## Sc2Ba2O5 in C2/c, no. 15
B3PW91 results
calculated widest band gap in the vicinity of the Fermi level: 5.158 eV
calculated energy of the lowest unoccupied state relative to the highest occupied state: 5.158 eV

## ZrHfO4 in I4_1md, no. 109, Hf_Zr^{×}, supercell of 48 atoms
DFT-HSE06 results
calculated widest band gap in the vicinity of the Fermi level: 5.984 eV
calculated energy of the lowest unoccupied state relative to the highest occupied state: 5.984 eV

## scheelite-type CaMoO4 in I41/a, Ga substituting for Ca, 1 in 4
DFT-HSE06 results
calculated widest band gap in the vicinity of the Fermi level: 2.794 eV
calculated energy of the lowest unoccupied state relative to the highest occupied state: 1.049 eV
total spin magnetic moment of the cell: 1 Bohr magnetons
largest on-site spin moment: 0.430 Bohr magnetons
measured: undoped CaMoO4 (tetragonal scheelite, I41/a): band gap 3.79 eV (powder, UV-vis diffuse reflectance)

## Zn2Cd4S3Te3 in P3m1, no. 156, Cd_i^{×}, supercell of 36 atoms
TM results
calculated widest band gap in the vicinity of the Fermi level: 0.308 eV
calculated energy of the lowest unoccupied state relative to the highest occupied state: 0.308 eV

## CsNaCuP in P21/m, Sn substituting for P, 1 in 8
DFT-HSE06 results
remark: doubtful
calculated widest band gap in the vicinity of the Fermi level: 0.572 eV

## Na2Nb2Se3S in P3m1
DFT-HSE06 results
calculated widest band gap in the vicinity of the Fermi level: 0.983 eV
calculated energy of the lowest unoccupied state relative to the highest occupied state: 0.983 eV

## SrCaPb2Te4 in P2/m, Al substituting for Pb (site 1 of 2), 1 in 8
DFT-HSE06 results
calculated widest band gap in the vicinity of the Fermi level: 0.622 eV
calculated energy of the lowest unoccupied state relative to the highest occupied state: 0.289 eV
total spin magnetic moment of the cell: 1 Bohr magnetons
largest on-site spin moment: 0.360 Bohr magnetons

## two-layer pseudowollastonite (CaSiO3) in C2/c, Fe substituting for Si (site 1 of 2), 1 in 6
DFT-HSE06 results
calculated widest band gap in the vicinity of the Fermi level: 2.771 eV
calculated energy of the lowest unoccupied state relative to the highest occupied state: 2.771 eV
total spin magnetic moment of the cell: 4 Bohr magnetons
largest on-site spin moment: 3.049 Bohr magnetons

## CdAg2SiS3Se in Cm, no. 8, As_Se, 1-in-4 replacement
HISS results
remark: doubtful
calculated widest band gap in the vicinity of the Fermi level: 1.276 eV

## SnGaIn6P6 in R3, no. 146, large pair separation
r²SCAN+SOC results
calculated widest band gap in the vicinity of the Fermi level: 0.773 eV
calculated energy of the lowest unoccupied state relative to the highest occupied state: 0.000 eV

## monoclinic MoZnO4
WC results
calculated widest band gap in the vicinity of the Fermi level: 2.133 eV
calculated energy of the lowest unoccupied state relative to the highest occupied state: 2.133 eV
measured: band gap 3.17 eV (powder, diffuse reflectance)

## Pb3Mn3P2TeO14 in P321, Ge substituting for P, 1 in 4
DFT-HSE06 results
remark: not the ground state
calculated widest band gap in the vicinity of the Fermi level: 2.784 eV
calculated energy of the lowest unoccupied state relative to the highest occupied state: 2.784 eV
total spin magnetic moment of the cell: 29 Bohr magnetons
largest on-site spin moment: 4.309 Bohr magnetons

## AlScY6N8 in R-3m, no. 166
MS-PBEl results
calculated widest band gap in the vicinity of the Fermi level: 0.476 eV
calculated energy of the lowest unoccupied state relative to the highest occupied state: 0.476 eV

## Ga5In2As2Sb5 in Imm2, no. 44, P_As, 1-in-4 replacement
DFT-HSE06 results
calculated widest band gap in the vicinity of the Fermi level: 0.308 eV
calculated energy of the lowest unoccupied state relative to the highest occupied state: 0.308 eV

## Bi2Ge3O9 in P6_3/m, no. 176
DD-PBE0 results
calculated widest band gap in the vicinity of the Fermi level: 5.655 eV
calculated energy of the lowest unoccupied state relative to the highest occupied state: 5.655 eV

## rock-salt SnTe in Fm-3m, Re substituting for Sn, 1 in 16
DFT-HSE06 results
remark: doubtful
calculated widest band gap in the vicinity of the Fermi level: 0.553 eV
calculated energy of the lowest unoccupied state relative to the highest occupied state: 0.553 eV
total spin magnetic moment of the cell: 1 Bohr magnetons
measured: undoped SnTe (NaCl type, Fm-3m): band gap 0.18 eV (at L)

## Cs2MgCrH6 in P-3m1, neutral Cs interstitial, 30-atom cell
DFT-PBEsol results
calculated widest band gap in the vicinity of the Fermi level: 0.326 eV
calculated energy of the lowest unoccupied state relative to the highest occupied state: 0.000 eV

## wurtz-stannite MnCu2SiS4, Sb_S (site 2 of 3), 1-in-16 replacement
DFT-HSE06 results
calculated widest band gap in the vicinity of the Fermi level: 1.126 eV
calculated energy of the lowest unoccupied state relative to the highest occupied state: 0.424 eV
total spin magnetic moment of the cell: 19 Bohr magnetons
largest on-site spin moment: 4.484 Bohr magnetons

## HgCd5S4Te2 in P1, no. 1, Hg_Te^{×} (next to 3 Cd and 1 Hg), supercell of 24 atoms
DFT-HSE06 results
calculated widest band gap in the vicinity of the Fermi level: 0.778 eV
calculated energy of the lowest unoccupied state relative to the highest occupied state: 0.778 eV

## M-fergusonite NbLuO4, Na_Nb, 1-in-4 replacement
mTASK results
calculated widest band gap in the vicinity of the Fermi level: 2.007 eV
calculated energy of the lowest unoccupied state relative to the highest occupied state: 2.007 eV

## LiBr in P4_2/mnm, no. 136, Te_Br, 1-in-16 replacement
DD-r²SCANH results
remark: doubtful
calculated widest band gap in the vicinity of the Fermi level: 3.476 eV
measured: undoped LiBr (NaCl structure, Fm-3m): band gap 7.95 eV

## chalcopyrite CuGaTe2 in I-42d, Li substituting for Cu, 1 in 8
r²SCANh results
calculated widest band gap in the vicinity of the Fermi level: 1.445 eV
calculated energy of the lowest unoccupied state relative to the highest occupied state: 1.445 eV
measured: undoped CuGaTe2 (chalcopyrite, I-42d): band gap 1.18 eV

## BiMnS2Br in C2/m, no. 12, Bi_S^{×} (3-fold site), supercell of 30 atoms
DFT-HSE06 results
remark: not the ground state
calculated widest band gap in the vicinity of the Fermi level: 0.648 eV
calculated energy of the lowest unoccupied state relative to the highest occupied state: 0.000 eV
total spin magnetic moment of the cell: 29 Bohr magnetons
largest on-site spin moment: 4.543 Bohr magnetons

## PbThRb2S4 in P2/m, no. 10, V_Th^{×}, supercell of 32 atoms
DD-r²SCANH results
remark: doubtful
calculated widest band gap in the vicinity of the Fermi level: 1.998 eV